Simulation summary

crystal  space group  system  functional  remark  result  observed
HfSn3S3Se5  Pm, no. 6  -  PBE+D3(BJ)  -  density 5.837 g/cm³; mean distance to the nearest neighbour 2.623 Å; lattice constant a 6.543 Å; lattice constant b 3.744 Å; lattice constant c 11.91 Å; β of the conventional cell 90.93 °  -
Mg2Be2TeSe3  R3m, no. 160  -  PBE0  -  calculated smallest direct gap 2.531 eV  -
trigonal Se  P3221  +2% biaxial strain in the (11-20) plane  PBE+D3(BJ)  -  energy relative to the unstrained cell 4.294 meV/atom; mean in-plane stress, positive in tension 1.427 GPa  -
B1 AgBr  -  -  DFT-r2SCAN  -  formation energy -0.54 eV per atom  formation enthalpy = -100.4 kJ/mol (298.15 K)
ordered Cd0.5Zn0.5S  P-4m2, no. 115  -  DFT-PBE  -  lowest optical phonon at the zone centre (negative if imaginary) 69.88 cm⁻¹; mean electronic relative permittivity 6.115; long-wavelength refractive index (mean over directions) 2.473  -
ordered Mg0.5Zn0.5O  P3m1, no. 156  -  DFT-HSE06  -  calculated band gap 3.40 eV  Mg0.5Zn0.5O (alloy, P63mc): band gap = 4.5 eV (film)
RuCo2Cu  C2/m, no. 12  -  SevenNet-0 (machine-learned potential)  not the ground state  volume 12.0 Å³ per atom  -
MoSSe  P-3m1  -  PBE+D3(BJ)  -  volume 18.5 Å³ per atom  -